formula  symmetry  case  lab value  method  result
GaIn4As2Sb3  R3m  -  -  PBE  lattice constant a 4.516 Å; lattice constant c 55.36 Å; density 5.319 g/cm³; mean distance to the nearest neighbour 2.728 Å; shortest distance between two atoms 2.672 Å
ScAlN2  R-3m  Si substituting for Al, 1 in 7  -  PBEsol  lattice constant a 3.011 Å; lattice constant c 14.72 Å; mean distance from the doped site to its 6 nearest neighbours 1.988 Å; change in volume per atom -1.307 %
In2AgLiTe4  I-4  Cd dopant on a Li site (CdLi), 1 out of 4  -  PBEsol  lattice constant a 6.458 Å; lattice constant c 12.78 Å; mean distance from the doped site to its 4 nearest neighbours 2.828 Å; change in volume per atom 1.831 %
Re3MoO12  P4/mmm  F substituting for O (site 4 of 4), 1 in 24  -  r2SCAN  lattice constant a 5.326 Å; lattice constant c 7.508 Å; mean distance from the doped site to its 2 nearest neighbours 1.980 Å; change in volume per atom 0.499 %
tausonite (TiSrO3)  -  Bi dopant on a Ti site (BiTi), 1 out of 8  -  r2SCAN  lattice constant a 3.969 Å; mean distance from the doped site to its 6 nearest neighbours 2.108 Å; change in volume per atom 4.331 %
Sc4BaSi3  P4/mmm  Mn dopant on a Sc site (MnSc), with 25% manganese  -  PBE  lattice constant a 4.524 Å; lattice constant c 8.843 Å; mean distance from the doped site to its 9 nearest neighbours 2.953 Å; change in volume per atom -5.088 %
ordered MoSe0.5Te1.5  P3m1  Sb dopant on a Te site (SbTe) (site 3 of 3), 1 out of 12  -  rev-vdW-DF2  lattice constant a 3.465 Å; lattice constant c 13.74 Å; mean distance from the doped site to its 3 nearest neighbours 2.777 Å; change in volume per atom -0.913 %
ordered Sb2Se0.5Te2.5  P2/m  P dopant on a Se site (PSe), 1 out of 4  -  r2SCAN+D3(BJ)  lattice constant a 7.322 Å; lattice constant b 4.205 Å; lattice constant c 10.46 Å; mean distance from the doped site to its 6 nearest neighbours 2.893 Å; change in volume per atom -2.009 %
ZrNiGe2  Pmn21  -  -  PBEsol  lattice constant a 3.902 Å; lattice constant b 5.959 Å; lattice constant c 5.429 Å; density 7.764 g/cm³; mean distance to the nearest neighbour 2.476 Å; shortest distance between two atoms 2.401 Å
Ga5InN6  P3m1  -  -  r2SCAN  lattice constant a 3.243 Å; lattice constant c 15.94 Å
SnNbHfS6  P3m1  -  -  r2SCAN+D3(BJ)  lattice constant a 3.559 Å; lattice constant c 17.67 Å
ilmenite-type SnMnO3  -  -  a = 5.359, c = 14.505 Å (diffraction)  r2SCAN  lattice constant a 5.362 Å; lattice constant c 14.49 Å
NbZrCN  R3m  S dopant on a N site (SN), with 25% sulfur  -  r2SCAN  lattice constant a 3.279 Å; lattice constant c 16.13 Å; mean distance from the doped site to its 6 nearest neighbours 2.511 Å; change in volume per atom 6.557 %
Sn2S3Se  Ima2  Bi substituting for Se, 1 in 4  -  PBE  lattice constant a 7.582 Å; lattice constant b 10.85 Å; lattice constant c 7.427 Å; mean distance from the doped site to its 3 nearest neighbours 3.092 Å; change in volume per atom 0.821 %
AlInAsSb  P3m1  -  -  PBEsol  lattice constant a 4.312 Å; lattice constant c 7.075 Å; density 4.933 g/cm³; mean distance to the nearest neighbour 2.558 Å; shortest distance between two atoms 2.470 Å
SnTaSe4  P2/m  -  -  PBE+D3(BJ)  lattice constant a 5.912 Å; lattice constant b 3.629 Å; lattice constant c 6.773 Å; density 7.036 g/cm³; mean distance to the nearest neighbour 2.621 Å; β of the conventional cell 91.32 °
tetragonal InTlSe2  -  -  a = 8.075 Å  PBEsol  lattice constant a 7.988 Å; lattice constant c 6.814 Å
Sb6Se4Te5  P1  -  -  PBE+D3(BJ)  lattice constant a 4.161 Å; lattice constant b 10.09 Å; lattice constant c 11.00 Å
B11 AgTi  P4/nmm  In dopant on an Ag site (InAg), with 12.5% indium  -  r2SCAN  lattice constant a 2.920 Å; lattice constant c 8.166 Å; mean distance from the doped site to its 12 nearest neighbours 2.949 Å; change in volume per atom 1.581 %
Zn  Fm-3m  -  -  PBEsol  lattice constant a 3.841 Å
BiSc2O4Br  -  (101) film, thickness ≈ 7 Å, indices referred to the ordered cell  -  PBEsol  lattice constant a 3.887 Å; lattice constant b 10.28 Å; mean distance to the nearest neighbour 2.092 Å; height between the outermost atoms 6.292 Å
Cu2S  I41/amd  -  -  PBEsol  lattice constant a 6.809 Å; lattice constant c 3.776 Å
AlAg  P2/m  Au dopant on an Ag site (AuAg) (next to 10 Ag and 2 Al), 1 out of 16  -  PBE  lattice constant a 5.100 Å; lattice constant b 2.939 Å; lattice constant c 9.239 Å; mean distance from the doped site to its 12 nearest neighbours 2.910 Å; change in volume per atom 0.073 %
CaGeSi  Cm  -  -  PBE  lattice constant a 6.796 Å; lattice constant b 3.923 Å; lattice constant c 5.740 Å
TiHfC  Cmmm  vanadium dopant on a Ti site, 1 out of 8  -  r2SCAN  lattice constant a 7.016 Å; lattice constant b 7.671 Å; lattice constant c 3.238 Å; mean distance from the doped site to its 3 nearest neighbours 2.069 Å; change in volume per atom -1.072 %
Ba4Ti2PtO10  Cmce  K substituting for Ba (9-fold site), 1 in 8  -  PBEsol  lattice constant a 5.727 Å; lattice constant b 13.39 Å; lattice constant c 13.02 Å; mean distance from the doped site to its 9 nearest neighbours 2.896 Å; change in volume per atom 0.458 %
Mo2S3Te  P3m1  -  -  PBE+D3(BJ)  lattice constant a 3.229 Å; lattice constant c 12.45 Å
HgCdSeTe  R3m  In dopant on a Cd site (InCd), 1 out of 7  -  PBEsol  lattice constant a 4.481 Å; lattice constant c 21.93 Å; mean distance from the doped site to its 4 nearest neighbours 2.759 Å; change in volume per atom 0.826 %
Ge2SiN4  Cc  -  -  PBEsol  lattice constant a 6.728 Å; lattice constant b 9.450 Å; lattice constant c 5.788 Å
Ge3Si3C2  P3m1  Sb substituting for Ge (next to 1 Ge and 3 Si), 1 in 12  -  r2SCAN  lattice constant a 3.572 Å; lattice constant c 11.92 Å; mean distance from the doped site to its 4 nearest neighbours 2.492 Å; change in volume per atom 2.236 %
TaZr3C4  Pm-3m  Hf dopant on a Zr site (HfZr), 1 out of 12  -  PBEsol  lattice constant a 4.599 Å; mean distance from the doped site to its 6 nearest neighbours 2.288 Å; change in volume per atom -0.236 %
Sn2Ge2SeTe3  Pm  -  -  rev-vdW-DF2  lattice constant a 4.572 Å; lattice constant b 4.272 Å; lattice constant c 11.92 Å; density 6.021 g/cm³; mean distance to the nearest neighbour 2.811 Å; β of the conventional cell 90.91 °